Calculated properties

[HSE06] SrFe2OS2 (space group #59): calculated least direct gap = 2.53 eV, calculated band gap with spin-orbit coupling = 2.50 eV
[HSE06] AgSnF5·H2O (space group #7): calculated least direct gap = 4.12 eV, calculated band gap with spin-orbit coupling = 3.93 eV
[r²SCAN] AuGeN (space group R3m): calculated least direct gap = 0.36 eV
[HSE06] Cu2NOF5 (space group #9): calculated least direct gap = 3.05 eV
[r²SCAN] K2Nb3SbO11 (space group P1): calculated least direct gap = 3.58 eV
[r²SCAN+U] Fe2AlVO6 (space group #1): calculated least direct gap = 1.14 eV
[r²SCAN+rVV10] HfZrSn2O6 (space group #11): calculated least direct gap = 2.11 eV
[r²SCAN+rVV10] Ag2TaSbO6 (space group #69): calculated least direct gap = 1.87 eV
[HSE06] NiCoMnMo4B7N7SeS7Cl6 (space group #147): calculated least direct gap = 1.76 eV
[r²SCAN] SrTeF6 (space group #148): calculated least direct gap = 4.07 eV
[HSE06] MgZnGe2As4 (space group #82): calculated least direct gap = 1.22 eV
[HSE06] NbWO4 (space group #4): calculated least direct gap = 1.01 eV
[HSE06] B5C2 (space group #5): calculated least direct gap = 3.95 eV
[HSE06] BaHg2(AsO4)2 (space group P21/c): calculated least direct gap = 3.29 eV
[HSE06] spinel magnesium scandium sulfide: calculated least direct gap = 2.63 eV [experiment: band gap = 3.0 eV (powder, 300 K, optical)]
[r²SCAN] Pd2InF7 (space group #2): calculated least direct gap = 1.40 eV
[HSE06] germanium(IV) sulfide (space group #1): calculated least direct gap = 3.99 eV, density = 1.79 g/cm³ [experiment: GeS2 (orthorhombic, Fdd2): density = 2.94 g/cm³ (287 K)]
[HSE06] YZr2NbO8 (space group #121): calculated least direct gap = 5.35 eV
[HSE06] Ba2Ag(PO4)2 (space group #14): calculated least direct gap = 2.06 eV
[HSE06] PbSb2O6-type manganese antimonate: calculated least direct gap = 2.91 eV [experiment: MnSb2O6 (P321): band gap = 1.78 eV (nanostructure, photoacoustic spectroscopy)]
[r²SCAN] Ba2TiSiP4 (space group #122): calculated least direct gap = 1.33 eV
[HSE06] Mn3C6N8S3 (space group #174): calculated least direct gap = 2.66 eV
[HSE06] GeReS3 (space group #14): calculated least direct gap = 1.09 eV, calculated band gap with spin-orbit coupling = 0.98 eV
[HSE06] Sc3HO2S2 (space group #156): calculated least direct gap = 3.46 eV